Formula & Symmetry & System & Functional & Remark & Calculated E_gap [eV] & measured \\
\hline
wurtzite boron nitride & - & (11-20)-oriented surface, 6.4 Å slab & HSE06@PBE & - & 5.1 & bulk BN (hexagonal, P63/mmc): band gap = 5.9 eV \\
TiNiSi4 & R-3m & (11-20) surface, 5.5 Å film & GGA-PBE & - & 0.0 & - \\
rubidium zinc bromide (RbZnBr3) & P63/mmc & - & GGA-PBEsol & - & 3.0 & - \\
cubic palladium diselenide & - & (001)-oriented surface, 12.4 Å slab & optB86b-vdW & - & 0.0 & bulk PdSe2 (layered pentagonal, Pbca): band gap = 0.5 eV (optical transmission and reflection) \\
CoPtRhCuAl8 & Cmmm & - & GGA-PBEsol & - & 0.0 & - \\
MgSiAs2 (magnesium silicon arsenide) & Pna21 & (010)-oriented surface, 12.6 Å slab & HSE06@PBE & doubtful: the step to a band edge, which was taken from another method's bands, may not hold here & 2.0 & bulk MgSiAs2 (I-42d): optical gap = 1.83 eV (at an unstated temperature) \\
ordered ZrSi0.5Ge0.5 & P21/m & (010)-oriented surface, 7.7 Å slab & rev-vdW-DF2 & - & 0.0 & - \\
ZnCdSe2O6 & P21/c & - & DFT-LDA & - & 3.2 & - \\
W2Mo5 & R-3m & (0001) surface, 19.0 Å film & GGA-PBE & - & 0.0 & - \\
gallium aluminum antimonide (Ga2AlSb3) & Imm2 & (100)-oriented surface, 8.7 Å slab & HSE06@PBE & - & 1.2 & - \\
3R-tungsten disulfide & R3m & 2D slab, 2L & HSE06@PBE & - & 1.9 & WS2 (R3m): optical gap = 2.12 eV (nanostructure, 1 layer, 12 K, reflection contrast) \\
Sb2SeTe2 & Cm & - & HSE & - & 0.4 & Sb2SeTe2 (R-3m): band gap = 0.34 eV (296 K, optical transmission) \\
nickel indium antimonide (Ni2InSb) & Pmn21 & (100)-oriented surface, 7.6 Å slab & GGA-PBE & - & 0.0 & - \\
Ga3AsSb2 & P3m1 & (11-20)-oriented surface, 6.3 Å slab & GGA-PBEsol & doubtful: the gap is so narrow that the bands may be crossed or inverted & 0.0 & - \\
intermetallic NbCoPb & F-43m & - & GGA-PBEsol & - & 1.0 & - \\
ordered In0.5Al0.5N & R-3m & (11-20)-oriented surface, 6.2 Å slab & HSEsol & - & 0.4 & In0.5Al0.5N (alloy, wurtzite, P63mc): optical gap = 2.56 eV (film, sputtered on sapphire, degenerate n-type 10^20-10^21 cm-3, Burstein-Moss shifted) \\
yttrium scandium indium nitride (YScInN3) & Imm2 & (010)-oriented surface, 4.7 Å slab & HSE & - & 2.4 & - \\
Ga2AlAs3 & P3m1 & - & DFT-LDA & - & 0.3 & - \\
AlBAs2 & R3m & (11-20) surface, 5.5 Å film & GGA-PBEsol & - & 0.4 & - \\
spinel SiGe2N4 & - & - & HSE06@PBE & - & 2.9 & - \\
ZnSe (zinc selenide) & - & (110) slab, thickness ~12 Å, S replacing the outermost Se atoms & HSE06@PBE & - & 2.7 & - \\
SiGe & Pnma & - & HSEsol & doubtful: the step to a band edge, which was taken from another method's bands, may not hold here & 0.8 & Si0.5Ge0.5 (alloy, amorphous): optical gap = 1.45 eV (film, hydrogenated a-Si,Ge:H, about 50 at.% Ge, glow discharge, Tauc plot) \\
rubidium iron sulfide (RbFeS2) & C2/c & (001)-oriented surface, 4.8 Å slab & HSE & - & 0.7 & - \\
rock-salt CsCl & Fm-3m & (001) surface, 14.2 Å film & HSE & - & 5.8 & bulk CsCl (CsCl type, Pm-3m): band gap = 8.3 eV (mostly low-temperature values) \\